DFT (r2SCAN) gives hexagonal WHfN$_2$ (P-6m2) a K$_0$ of 315 GPa.

PET-OMat-S+D3(BJ) (machine-learned potential) predicts that hexagonal indium monosulfide (P6$_3$/mmc) has a volume per atom of 26.3 Å³ per atom. Experimentally, InS (Pnnm) has a volume of 23.29 Å³/atom (diffraction).

B3LYP gives gamma-cuprous iodide a theoretical band gap of 3.26 eV. Experiment gives CuI (F-43m) a band gap of 2.95 eV.

DFT-LDA gives CsCl-type InLa (Pm-3m) (remark: without LO-TO splitting) a highest Γ-point phonon frequency of 106 1/cm.

SCAN gives rhombohedral Au$_3$AsSe$_3$ (R3c) a volume per atom of 23.8 Å³ per atom.

DFT (r2SCAN) gives Pt2Pd4GeSi2 (Amm2) (-0.8% uniaxial strain along [001]) an average DOS within approximately ±0.2 eV of the Fermi level of 0.210 states/eV per atom.

hybrid DFT (HSE06) predicts that orthorhombic ordered Sn$_{0.5}$Si$_{0.5}$O$_2$ (Cmmm) (Pm order with 67% unlike pairs) has a theoretical band gap of 4.02 eV.

DFT (r2SCAN) predicts that half-Heusler FeTaSb (remark: without LO-TO splitting) has a highest Γ-point phonon frequency of 275 1/cm.

MACE-MPA-0+D3(BJ) (machine-learned potential) gives a sheet of Sc2Se2Te (+1.2% biaxial strain in its plane) an E$_{strain}$ of 2.376 meV/atom and a mean in-plane 2D stress (positive = tensile) of 1.157 N/m.

DFT (PBE) gives tetragonal SnNbPb$_2$O$_6$ (P4/mmm) a volume per atom of 14.1 Å³ per atom.

DFT (r2SCAN) gives tetragonal VNbCe$_2$O$_8$ (I-4) a net magnetic moment μ of 0.17 μB per atom.

DFT-LDA gives rhombohedral Al$_2$YLaO$_6$ (R32) (-1.5% biaxial strain in the (0001) plane, other dimensions held) a theoretical band gap of 4.46 eV.

DFT (PBEsol) predicts that trigonal AgK$_2$Br$_3$ (P-3m1) has a polycrystalline shear modulus in the Voigt-Reuss-Hill approximation of 6.20 GPa, an isotropic Young's modulus in the Voigt–Reuss–Hill (VRH) scheme of 17.13 GPa, a single-crystal elastic constant C11 of 29.70 GPa, a single-crystal elastic constant C12 of 24.15 GPa and a single-crystal elastic constant C13 of 18.77 GPa.

DFT (PBE) gives PbHgTe2 (P3m1) a volume per atom of 42.4 Å³ per atom.

DFT (r2SCAN) gives trigonal MnCrSeTe (P3m1) (remark: doubtful: the run may have ended in a false, metastable or unconverged electronic or spin state) an average DOS within approximately ±0.2 eV of the Fermi level of 0.996 states/eV per atom and a mean Fermi speed of 2.108 10⁵ m/s.

TPSS predicts that tetragonal ordered Cd$_{0.5}$Zn$_{0.5}$O (P-4m2) (+1.5% uniaxial strain along [100], other dimensions held) has a theoretical band gap of 0.00 eV.